[PET-MAD-S 1.6 (machine-learned potential)] ZrSiC2 [Pmc21], (010) surface, 6.2 Å film: specific surface energy = 2.0 J/m2
[DFT (PBEsol)] ZrTiN2 [P4/mmm], (110) surface, 6.6 Å film: mean NN distance = 2.134 Å, film thickness (nucleus to nucleus) = 4.583 Å, minimum atomic pair distance r_min = 1.995 Å
[DFT (PBE)] TiAl4(11-20) surface [R-3m], film 8.8 angstroms in thickness: specific surface energy = 1.2 J/m2
[r2SCAN+D3(BJ)] MgZn2Te3, (100)-cut slab, thickness ≈ 11 Å, indexed as {110} in the underlying cubic cell, S substituted for the outermost Te: conduction band minimum below the vacuum level = 3.7 eV
[DFT (PBEsol)] YNiC2 [Amm2], Pd(Ni) center, substituted fraction x = 1/8: near-Fermi-level density of states (DOS, window half-width ≈ 0.4 eV) = 0.311 states/eV per atom
[DFT (PBE)] Li2CuO2 [Immm]: unit-cell parameter a = 2.905 Å, cell length b = 3.721 Å, c-axis lattice parameter = 9.325 Å, D_calc = 3.606 g/cm3, mean NN distance = 1.962 Å, minimum atomic pair distance r_min = 1.957 Å [experiment: a = 2.863, b = 3.662, c = 9.393 Å (diffraction, on the paper's own axes), density 3.68 g/cm³ (single crystal, X-ray diffraction)]
[hybrid DFT (HSE06)] Cd2SbPS6, neutral S vacancy (3-fold site) in a sheet, 30-atom cell (remark: doubtful): conduction band minimum below the vacuum level = 4.1 eV
[DFT (PBE)] InGaO3 [R3c]: calculated bandgap energy = 1.5 eV [experiment: InGaO3 (β-Ga2O3 type, C2/m): band gap 3.3 eV (approximate)]